Calculated properties

At the BLYP level, a two-dimensional crystal of Au2O4S shows an electron affinity (EA) of 4.17 eV.

At the DFT (LDA) level, Hf2S6Ti [P-3m1] shows a calculated direct gap Eg,dir of 0.309 eV.

At the DFT-r2SCAN level, S2Sn [Fd-3m] (uniaxial strain ε = -1% along [110]) shows a calculated energy band gap of 1.47 eV. Experiment gives unstrained S2Sn (2H polytype, hexagonal layered, P-3m1) a band gap of 2.25 eV (single crystal, 300 K, FTIR optical absorption).

According to DFT-PBE, CdTe2Zn [P3m1] has a harmonic mean of the directional hole effective masses of 0.180 m0.